SbBS3 [P2_13, cubic] by HSE06 => calculated minimum direct energy gap 2.91 eV
TlSe-type InTlS2 by HSE06 => calculated minimum direct energy gap 1.40 eV; vs lab value: InTlS2 (layered, C2/c): smallest direct gap 2.58 eV (10 K, absorption and reflection spectroscopy)
MnGdRbF6 [P-3, trigonal] by PBE => calculated minimum direct energy gap 1.95 eV
AuKBr3 [C2/m, monoclinic] by HSE06 => calculated minimum direct energy gap 1.01 eV
In2HgS4 thiospinel by HSE06 => calculated minimum direct energy gap 1.78 eV; vs lab value: smallest direct gap 1.75 eV (optical reflection)
CuLi4NBr2 [Immm, orthorhombic] by HSE06 => calculated minimum direct energy gap 2.43 eV
AlBa3Sb3 [Cmce, orthorhombic] by HSE06 => calculated minimum direct energy gap 0.98 eV, calculated SOC-corrected band gap 0.80 eV
MnO [F-43m] by HSE06 => calculated minimum direct energy gap 1.99 eV, mass per unit volume 4.49 g/cm3; vs lab value: MnO (manganosite, Fm-3m): density 5.365 g/cm³ (from cell volume)
SnCsF3 [Pnma, orthorhombic] by HSE06 => calculated minimum direct energy gap 4.73 eV
AlKO2 [I-42d, tetragonal] by r2SCAN => calculated minimum direct energy gap 4.86 eV
MnKCl4 [R-3, rhombohedral] by r2SCAN => calculated minimum direct energy gap 1.26 eV
HfBaLi2Si2O8 [C2/m, monoclinic] by HSE06 => calculated minimum direct energy gap 5.99 eV, mass per unit volume 4.72 g/cm3, decomposition energy (negative if stable) 77 meV atom⁻¹
Cu2NaKO4 [Cmcm, orthorhombic] by HSE06 => calculated minimum direct energy gap 2.85 eV
SnBi2Rb2S6 [P-3, trigonal] by HSE06 => calculated minimum direct energy gap 2.43 eV
AlLiSiS4 [I-4, tetragonal] by HSE06 => calculated minimum direct energy gap 4.61 eV
TiHg2LiF6 [P-1, triclinic] by r²SCAN+U => calculated minimum direct energy gap 1.27 eV
Tl3AsO3 [P63] by HSE06 => calculated minimum direct energy gap 2.73 eV, mass per unit volume 6.74 g/cm3
HgLiCsS2 [I-4m2, tetragonal] by HSE06 => calculated minimum direct energy gap 2.22 eV
Al2Na2As2O [P-6m2, hexagonal] by HSE06 => calculated minimum direct energy gap 2.74 eV
AuRbBr4 [P2_1/c, monoclinic] by HSE06 => calculated minimum direct energy gap 2.54 eV
LuPb2SbO6 [R-3, rhombohedral] by HSE06 => calculated minimum direct energy gap 4.01 eV
CaKAs [P-6m2, hexagonal] by HSEsol => calculated minimum direct energy gap 0.65 eV, mass per unit volume 2.38 g/cm3
YBr3 [P6_3/mmc, hexagonal] by HSE06 => calculated minimum direct energy gap 3.82 eV
NbTe2I2 [P-1, triclinic] by HSE06 => calculated minimum direct energy gap 1.19 eV